Computed values

DFT (PBEsol) run on (110) MnFe₂CoPt₂ surface (space group P4mm), 3.7 Å thin film finished: work function = 4.88 eV
HISS run on Hf₂Mo₄CN₅ (space group C2), neutral vacancy on the Hf sublattice (V(Hf)), cell size N_atoms = 36 finished: density of states within about 0.4 eV of the Fermi level = 0.212 states/eV per atom
DFT (PBEsol) run on WSi₄C₅ (space group R3m), P on the Si site (P(Si)) (site 4 of 4), 1/16 substitution (remark: doubtful: the cells may differ in a second way, such as a distortion that only some of them made, so their differences needn't come from the stated change) finished: substitution energy = 0.44 eV
r²SCAN+rVV10 run on Mg2In9Ga (space group P4/mmm) finished: density of states within about 0.4 eV of the Fermi level = 0.384 states/eV per atom
r²SCAN+rVV10 run on TlCrO₂Cl₂ (space group Pmm2), sheet, 1-layer slab (remark: doubtful) finished: electron affinity = 5.65 eV
WC run on orthorhombic PtSi (space group Pnma) (remark: doubtful: it includes the strain energy of another functional's geometry) finished: formation energy = -0.69 eV per atom; vs experiment: formation enthalpy = -120 kJ/mol (298.15 K)
DFT (PBEsol) run on OsAlO4 (space group P21/c) (remark: doubtful) finished: reflectance at 589 nm = 23.56 %, refractive index at 589 nm = 2.467, extinction coefficient at 589 nm = 0.943, refractive index at 193 nm = 2.307, extinction coefficient at 193 nm = 0.492
DFT (PBEsol) run on ordered LiBa₀.₅Sr₀.₂₅Ca₀.₂₅Bi (space group C2/m) finished: shear modulus (Hill average) = 24.77 GPa, Young's modulus (Hill average) = 58.92 GPa, highest zone-centre vibration of the computed cell = 361.9 cm⁻¹, energy of mixing from Li2BaSrBi2 and Li2BaCaBi2 in the P-3m1 structure = 4.643 meV/atom, Poisson's ratio (Hill average) = 0.189, longitudinal speed of sound in a polycrystal = 3.285 km/s
hybrid DFT (HSE06) run on Sr₂Zn₃SnGe₄ (space group P-4m2), neutral Sr on the Zn site (Sr(Zn)) (4-fold site), cell size N_atoms = 30 finished: density of states within about 0.4 eV of the Fermi level = 0.208 states/eV per atom
r²SCAN+SOC run on (100) ordered CuIn₀.₅Al₀.₅Te₂ surface (space group I-42m), 12.2 Å thin film (remark: doubtful: it includes the strain energy of another functional's geometry) finished: surface energy = 0.56 J/m²
DFT (r2SCAN) run on Au₃Cu, (0001) film, approximately 12 Å in thickness, {0001}-oriented with respect to the parent hexagonal axes (remark: doubtful) finished: density of states within about 0.2 eV of the Fermi level = 0.281 states/eV per atom
PBEsol+U run on (0001) 1T-Li₂NiO₂ surface, 14.8 Å thin film finished: largest spin moment on one atom = 1.692 μB
DFT (PBEsol) run on TiMnRh2 (space group P4/mmm), Cu substituting for Mn, 1 in 8 finished: substitution energy = -0.15 eV
r²SCAN+SOC run on (101) PdZnIn₄ surface (space group P4/mmm), 11.1 Å thin film finished: work function = 4.17 eV
hybrid DFT (HSE06) run on RhAsS (space group P213) finished: theoretical smallest direct gap = 2.273 eV
DFT (r2SCAN) run on Na₂TcI₆ (space group R-3), Br on the I site (Br(I)), 1/24 substitution (remark: doubtful: it includes the strain energy of another functional's geometry) finished: substitution energy = -0.47 eV
hybrid DFT (HSE06) run on (100) BaCuSF surface (space group P4/nmm), 16.1 Å thin film finished: theoretical smallest direct gap = 2.682 eV; vs experiment: BaCuSF (P4/nmm): band gap = 3.2 eV (298 K, bulk sample, undoped)
DFT (PBEsol) run on Ga₆AlP₃As₄ (space group Imm2), neutral As on the P site (As(P)) (site 3 of 3), 28-atom simulation cell, with respect to the elemental phases finished: formation energy = 0.17 eV
DFT (r2SCAN) run on Ti2GaC MAX phase (space group P63/mmc), (10-10) surface, 5.3 Å film finished: theoretical band gap = 0.00 eV
DFT (PBEsol) run on ordered RbK₀.₅Na₀.₅CuAs (space group Pm) (remark: doubtful) finished: static dielectric constant = 13.2
DFT (r2SCAN) run on (100) Sc₄Ga₂O surface (space group I4/mmm), 4.2 Å thin film finished: electron affinity = 2.88 eV
hybrid DFT (HSE06) run on (001) monoclinic ZnAs₂ surface, 7.8 Å thin film finished: theoretical band gap = 1.37 eV; vs experiment: bulk ZnAs2 (P21/c): band gap = 0.92 eV
DFT-LDA run on Bi₅AsSb₂Se₄Te₈ (space group Pm) (remark: doubtful: it includes the strain energy of another functional's geometry) finished: energy of mixing from Bi3SbSe2Te4 and As3SbSe2Te4 in the R3m structure = 10.51 meV/atom
hybrid DFT (HSE06) run on (100) Ba₂InO₃Br surface (space group P4/nmm), 4.2 Å thin film finished: electron affinity = 3.16 eV